Calculated properties

orthorhombic YBa<sub>2</sub>Cu<sub>3</sub>O<sub>7</sub> was studied in r2SCAN, where its lattice constant a equals 3.811 Å, its lattice constant b equals 3.873 Å, its lattice constant c equals 11.64 Å, its density equals 6.441 g/cm³, its mean distance to the nearest neighbour equals 2.073 Å and its shortest distance from Cu to its first shell of neighbours equals 1.851 Å. In the lab, YBa2Cu3O7 (Pmmm) shows a = 3.813, b = 3.881, c = 11.633 Å (diffraction, on the paper's own axes) and a density of 6.383 g/cm³ (X-ray density).
Within PBEsol, Pd<sub>3</sub>Ni<sub>3</sub>GeSi<sub>2</sub> (space group Pm) (+3% uniaxial strain parallel to [100]) is found to have a lattice constant a of 6.396 Å, a lattice constant b of 3.300 Å, a lattice constant c of 6.309 Å, a density of 9.001 g/cm³, a mean distance to the nearest neighbour of 2.349 Å and a shortest distance from Ni to its first shell of neighbours of 2.277 Å.
T2-MgAl<sub>2</sub>C<sub>2</sub> ((0001) biaxial strain, ε = +2.4%) was studied in PBEsol, where its lattice constant a equals 3.457 Å, its lattice constant c equals 5.712 Å, its density equals 2.873 g/cm³, its mean distance to the nearest neighbour equals 2.142 Å, its shortest distance from Mg to its first shell of neighbours equals 2.526 Å and its longest distance from Mg to its first shell of neighbours equals 2.826 Å. In the lab, unstrained MgAl2C2 (P-3m1) shows a = 3.377 Å.
Within PBE, Ga<sub>3</sub>B<sub>2</sub>As<sub>4</sub>Sb (space group R3m) ((0001) biaxial strain, ε = +1%) is found to have a lattice constant a of 3.910 Å, a lattice constant c of 47.95 Å, a density of 5.119 g/cm³, a mean distance to the nearest neighbour of 2.297 Å, a shortest distance from B to its first shell of neighbours of 2.080 Å and a longest distance from B to its first shell of neighbours of 2.342 Å.
PrLaMn4Si4 (space group P4/mmm) was studied in PBE, where its lattice constant a equals 3.996 Å and its lattice constant c equals 10.59 Å.
Within PBEsol, ScCdInO<sub>4</sub> (space group R3m) (pressure: 10 GPa) is found to have a lattice constant a of 3.389 Å, a lattice constant c of 27.27 Å, a density of 6.174 g/cm³, a mean distance to the nearest neighbour of 2.064 Å, a shortest distance from Cd to its first shell of neighbours of 2.116 Å and a longest distance from Cd to its first shell of neighbours of 2.144 Å.
monoclinic AlNbO4 (space group C2/m) (-1.2% uniaxial strain along [100]) was studied in PBEsol, where its lattice constant a equals 12.01 Å, its lattice constant b equals 3.780 Å, its lattice constant c equals 6.481 Å, its density equals 4.356 g/cm³, its mean distance to the nearest neighbour equals 1.855 Å and its shortest distance from Nb to its first shell of neighbours equals 1.795 Å. In the lab, AlNbO4 (C2/m) shows a = 12.156, b = 3.735, c = 6.489 Å (X-ray powder diffraction, on the paper's own axes).
Within PBEsol, RuCoNiSi<sub>6</sub> (space group P3m1) ((0001) biaxial strain, ε = +3%) is found to have a lattice constant a of 3.918 Å, a lattice constant c of 9.374 Å, a density of 5.159 g/cm³, a mean distance to the nearest neighbour of 2.338 Å, a shortest distance from Si to its first shell of neighbours of 2.257 Å and a longest distance from Si to its first shell of neighbours of 2.863 Å.